Calculated properties

rhombohedral CaIn$_{4}$Sb$_{2}$ (R$\bar{3}$m); DFT (r2SCAN); mean atomic volume 28.0 A^3/atom
hexagonal LiNbTe$_{2}$ (P6$_{3}$/mmc); LAK; mean atomic volume 24.1 A^3/atom
tetragonal ZrTiV$_{2}$Si$_{2}$ (P4mm); PET-MAD-S 1.6 (machine-learned potential); mean atomic volume 15.4 A^3/atom
tetragonal FrRbK$_{2}$OI$_{2}$ (I4mm); hybrid DFT (HSE06); mean atomic volume 40.5 A^3/atom
Zr3Ga (Pm-3n); MACE-MPA-0 (machine-learned potential); mean atomic volume 20.3 A^3/atom
tetragonal LaLuNb$_{2}$O$_{8}$ (I$\bar{4}$); DFT (r2SCAN); mean atomic volume 13.0 A^3/atom
tetragonal NbGa$_{3}$ (I4/mmm), +0.8% strain applied along the [001] axis; HSEsol; mean atomic volume 15.4 A^3/atom; vs measured: unstrained NbGa3 (I4/mmm): volume 15.65 Å³/atom (293 K, diffraction)
cubic TaV$_{2}$Ru (F$\bar{4}$3m); DFT (LDA); mean atomic volume 13.8 A^3/atom
rhombohedral Y$_{3}$MoO$_{6}$ (R$\bar{3}$); CHGNet 0.3.0 (machine-learned potential); mean atomic volume 14.6 A^3/atom
cubic Ti$_{6}$Al$_{2}$O (Fm$\bar{3}$m); MS1; mean atomic volume 15.2 A^3/atom
tetragonal Na$_{3}$TaS$_{4}$ (sodium tetrathiotantalate) (I$\bar{4}$2m); r2SCAN+D3(BJ)-ATM; mean atomic volume 27.5 A^3/atom
tetragonal Y$_{2}$AsN (P4/mmm), at 2.5 GPa; MACE-MPA-0 (machine-learned potential); mean atomic volume 19.6 A^3/atom
tetragonal In$_{4}$GeSb$_{2}$Se (I$\bar{4}$2m); PBEsol+D3(BJ); mean atomic volume 31.5 A^3/atom
ordered CuGaSe0.5S0.5Te (C2, no. 5); HISS; mean atomic volume 23.6 A^3/atom
rhombohedral ZnCrF$_{6}$ (R$\bar{3}$); DFT (r2SCAN); mean atomic volume 11.9 A^3/atom
monoclinic HgS (mercury sulfide) (C2); HSE06+D3(BJ); mean atomic volume 23.0 A^3/atom; vs measured: HgS (F-43m): volume 25.05 Å³/atom (diffraction)
YIrH6 (R-3m); vdW-DF2; mean atomic volume 9.0 A^3/atom
rhombohedral YSc$_{2}$AlN$_{4}$ (R$\bar{3}$m), (10$\bar{1}$0) biaxial strain, ε = -1.6%; PET-OMat-S (machine-learned potential); mean atomic volume 11.3 A^3/atom
tetragonal CaScTaPt$_{2}$ (I$\bar{4}$m2); hybrid DFT (HSE06); mean atomic volume 21.6 A^3/atom
orthorhombic Sn$_{4}$Si$_{5}$Ge (Imm2); optB88-vdW; mean atomic volume 26.8 A^3/atom
tetragonal Ga$_{2}$NP (P$\bar{4}$m2); hybrid DFT (HSE06); mean atomic volume 15.4 A^3/atom
tetragonal ScPt$_{6}$Al (P4/mmm); DFT (r2SCAN); mean atomic volume 15.2 A^3/atom
tetragonal MgLaGa$_{2}$ (P4/mmm); MACE-MPA-0 (machine-learned potential); mean atomic volume 23.8 A^3/atom
Ta4Nb4NiPd3 (I4mm), at 6 GPa; DFT (r2SCAN); mean atomic volume 16.1 A^3/atom